Calculated properties

According to r2SCAN, orthorhombic ordered Nb0.5Ta0.5Si in Pmm2 (P = 2.5 GPa) has a lattice constant a of 4.625 Å, a lattice constant b of 7.480 Å, a lattice constant c of 7.118 Å, a density of 8.902 g/cm³, a mean distance to the nearest neighbour of 2.579 Å and a mean distance from the Nb site to its 12 nearest neighbours of 2.825 Å. At the PBE level, orthorhombic TiSi2O6 in C222 (P = 12 GPa) shows a lattice constant a of 5.026 Å, a lattice constant b of 8.941 Å, a lattice constant c of 5.812 Å, a density of 2.543 g/cm³ and a mean distance to the nearest neighbour of 1.625 Å. At the PBEsol level, orthorhombic Co2NiAgAl4 in Pmmm shows a lattice constant a of 2.877 Å, a lattice constant b of 5.784 Å, a lattice constant c of 6.021 Å, a density of 6.503 g/cm³, a mean distance to the nearest neighbour of 2.479 Å and a shortest distance from Al to its first shell of neighbours of 2.420 Å. In experiments on HfO2 (P21/c), a = 5.116, b = 5.172, c = 5.295 Å (on the paper's own axes). In experiments on unstrained HfO2 (monoclinic, baddeleyite type, P21/c), the density is 10.108 g/cm³ (298 K, X-ray density). At the PBE level, monoclinic HfO2 in P21/c (-1.5% biaxial strain in the (001) plane) shows a lattice constant a of 5.063 Å, a lattice constant b of 5.112 Å, a lattice constant c of 5.392 Å, a density of 10.15 g/cm³, a mean distance to the nearest neighbour of 2.058 Å and a shortest distance from Hf to its first shell of neighbours of 2.022 Å. At the PBE level, orthorhombic Rb7CrAs4 in Pmn2_1 shows a lattice constant a of 10.76 Å, a lattice constant b of 9.588 Å and a lattice constant c of 8.724 Å. According to PBEsol, Li2VSe2 in Fmm2 has a lattice constant a of 8.146 Å, a lattice constant b of 8.422 Å, a lattice constant c of 11.76 Å, a density of 3.666 g/cm³, a mean distance to the nearest neighbour of 2.510 Å and a shortest distance from V to its first shell of neighbours of 2.482 Å. According to PBE, monoclinic ordered Ba0.25Sr0.75Pb in Cm (biaxially strained by +0.5% in the (001) plane) has a lattice constant a of 10.42 Å, a lattice constant b of 9.526 Å, a lattice constant c of 6.799 Å, a density of 6.543 g/cm³, a mean distance to the nearest neighbour of 3.354 Å and a shortest distance from Pb to its first shell of neighbours of 3.151 Å. According to PBE, rhombohedral YbZnS2 in R-3m (P = 4 GPa) has a lattice constant a of 3.771 Å, a lattice constant c of 18.01 Å, a density of 6.793 g/cm³, a mean distance to the nearest neighbour of 2.604 Å, a shortest distance from Zn to its first shell of neighbours of 2.561 Å and a longest distance from Zn to its first shell of neighbours of 2.561 Å. At the rev-vdW-DF2 level, rhombohedral Ge2BiSbTe5 in R3m (P = 3 GPa) shows a lattice constant a of 4.174 Å, a lattice constant c of 52.02 Å, a density of 7.072 g/cm³, a mean distance to the nearest neighbour of 2.940 Å, a shortest distance from Ge to its first shell of neighbours of 2.805 Å and a longest distance from Ge to its first shell of neighbours of 2.812 Å. According to PBE, LiFeNbO4 in Imma has a lattice constant a of 5.986 Å, a lattice constant b of 6.164 Å, a lattice constant c of 8.744 Å, a density of 4.523 g/cm³, a mean distance to the nearest neighbour of 2.022 Å and a shortest distance from O to its first shell of neighbours of 1.991 Å. At the r2SCAN+rVV10 level, PdTaNbSe6 in Cm (+0.75% biaxial strain in the (001) plane) shows a lattice constant a of 12.71 Å, a lattice constant b of 3.407 Å, a lattice constant c of 10.48 Å, a density of 6.995 g/cm³, a mean distance to the nearest neighbour of 2.529 Å and a shortest distance from Ta to its first shell of neighbours of 2.606 Å. According to rev-vdW-DF2, trigonal MoSTe in P3m1 (biaxially strained by +0.5% in the (0001) plane) has a lattice constant a of 3.375 Å, a lattice constant c of 26.36 Å, a density of 6.532 g/cm³, a mean distance to the nearest neighbour of 2.560 Å, a shortest distance from S to its first shell of neighbours of 2.433 Å and a longest distance from S to its first shell of neighbours of 2.459 Å.